DFT results

When Ga3Al2P5 (space group C2) is calculated with GGA-PBEsol, the atomic volume is 20 Å³ per atom.
We ran HISS on Ca4CdAg3 (space group Im-3m) and found that its atomic volume is 27 Å³ per atom.
We ran PBEsol+D3 on zinc-blende GaN (space group F4̄3m, no. 216) and found that its atomic volume is 12 Å³ per atom. In experiments on GaN (P63mc), the volume is 11.52 Å³/atom (diffraction).
We ran PET-OMat-S (machine-learned potential) on Pd₂Cu₃Ga₈ (space group Cmmm, no. 65) (remark: doubtful: it relaxed to a cell whose proportions differ from the given one's by over 8%) and found that its atomic volume is 17 Å³ per atom.
We ran GGA-PBEsol on ordered Mg₀.₂₅Cd₀.₇₅Te₀.₁₂₅S₀.₁₂₅Se₀.₇₅ (space group P1, no. 1) and found that its atomic volume is 28 Å³ per atom.
When Ba₂SI₂ (space group C2/m, no. 12) is calculated with PET-OMAD-S+D3(BJ) (machine-learned potential), the atomic volume is 39 Å³ per atom.
We ran GGA-PBEsol on AcCdPO (space group P4/nmm, no. 129) and found that its atomic volume is 20 Å³ per atom.
When CuSnSb (space group P3m1, no. 156) is calculated with r²SCAN, the atomic volume is 24 Å³ per atom.